First-principles data

| crystal | space group | case | observed | theory | remark | result |
|---|---|---|---|---|---|---|
| tetragonal GaAlAg2Se4 | I-4 | - | - | DFT (PBEsol) | - | wavenumber of the lowest-lying optical phonon at the Brillouin zone centre (negative if imaginary) 26.06 cm-1 |
| InGa3As4 | Amm2 | - | - | DFT (r2SCAN) | without LO-TO splitting | highest optical phonon frequency at Γ 256 cm-1 |
| tetragonal cobalt(II) fluoride (CoF2) | P42/mnm | -3% biaxial strain in the (001) plane | unstrained CoF2 (rutile, P42/mnm): a = 4.7, c = 3.18 Å; unstrained CoF2 (tetragonal, P42/mnm): density 4.46 g/cm³ | DFT (PBEsol) | - | lattice constant a 4.513 angstrom; unit-cell edge length c 3.261 angstrom; volumetric mass density 4.847 g cm⁻³; mean distance to the closest neighbouring atom 1.951 angstrom; shortest F–neighbor distance in the first coordination shell 1.951 angstrom; distance from F to its farthest first-shell neighbor 2.049 angstrom |
| cubic Co3Fe | Pm-3m | - | - | DFT (PBE) | - | c44 130.8 GPa; largest atomic spin magnetic moment 2.606 Bohr magnetons; Poisson's ratio (Voigt–Reuss–Hill average) 0.313; isotropic aggregate V_P 6.052 km/s; transverse acoustic velocity v_T in polycrystalline form 3.157 km/s; elastic Debye temperature θ_D 471.2 K |
| rhombohedral MgSrS2 | R-3m | -1% uniaxial strain along [11-20] | - | PET-MAD-S 1.6 (machine-learned potential) | - | strain energy 0.663 meV per atom; uniaxial stress σ (positive in tension) -0.915 GPa |
| orthorhombic AgCo | Amm2 | - | - | DFT (PBE) | - | lattice constant a 4.589 angstrom; length of lattice vector b 2.709 angstrom; unit-cell edge length c 4.695 angstrom; volumetric mass density 9.489 g cm⁻³; mean distance to the closest neighbouring atom 2.709 angstrom |
| monoclinic Ga4P2AsSb | Cm | - | - | MACE-MPA-0 (machine-learned potential) | without LO-TO splitting | highest optical phonon frequency at Γ 334 cm-1 |
| hafnium disulfide (HfS2) | - | nanosheet, on the lattice of HfSe2 | - | LDA (VWN) | - | calculated E_g (direct) 1.943 eV |
| MnSe | F-43m | spins ferromagnetic | MnSe (Fm-3m): formation enthalpy -160 kJ/mol (powder, vapour decomposition) | DFT (r2SCAN) | - | formation enthalpy -0.89 eV/atom |
| tetragonal AlGa2P3 | I-4m2 | +2% biaxial strain in the (110) plane | - | PET-MAD-S 1.6 (machine-learned potential) | - | mean atomic volume 20.8 Å³ per atom |
| tetragonal barium indate (Ba2In2O5) | I4/mmm | - | - | DFT (r2SCAN) | doubtful: it includes the strain energy of another functional's geometry | formation enthalpy -2.20 eV/atom |
| La2NiS4 | I4/mmm | -2% uniaxial strain along [001] | - | DFT (PBE) | - | magnetic moment 0.15 μB/atom |